1. ordered Zr0.5Ti0.5SeTe in P3m1, -0.5% strain applied along the [11-20] axis: r2SCAN+rVV10 near-Fermi-level density of states (DOS, window half-width ≈ 0.2 eV) 0.280 states/eV per atom
2. Hf3TaCN3 in Pmmm: AM05 near-Fermi-level density of states (DOS, window half-width ≈ 0.2 eV) 0.309 states/eV per atom
3. Hf2TiAg in P4/mmm: HISS near-Fermi-level density of states (DOS, window half-width ≈ 0.2 eV) 0.462 states/eV per atom, Fermi velocity averaged over the Fermi surface 3.146 10⁵ m/s
4. Au3AgCu2 in P4/mmm: DFT (LDA) near-Fermi-level density of states (DOS, window half-width ≈ 0.2 eV) 0.295 states/eV per atom
5. NiB in P6_3/mmc: AM05 near-Fermi-level density of states (DOS, window half-width ≈ 0.2 eV) 0.635 states/eV per atom, Fermi velocity averaged over the Fermi surface 3.432 10⁵ m/s
6. IrRh2 in P-3m1: SCAN near-Fermi-level density of states (DOS, window half-width ≈ 0.2 eV) 1.029 states/eV per atom, Fermi velocity averaged over the Fermi surface 5.883 10⁵ m/s
7. ordered Hf0.5Zr1.5Pd in P4mm, under 8 GPa: DFT-PBEsol near-Fermi-level density of states (DOS, window half-width ≈ 0.2 eV) 0.629 states/eV per atom
8. CeCuGe in P6_3/mmc, -0.8% (0001) biaxial strain: r2SCAN-L near-Fermi-level density of states (DOS, window half-width ≈ 0.2 eV) 0.913 states/eV per atom, spin polarization around the Fermi energy 84.55 %, largest on-site spin moment 0.875 μB [measured: unstrained CeCuGe (P63/mmc): ordered moment 1.11 μB (for Ce, 1.5 K, neutron powder diffraction)]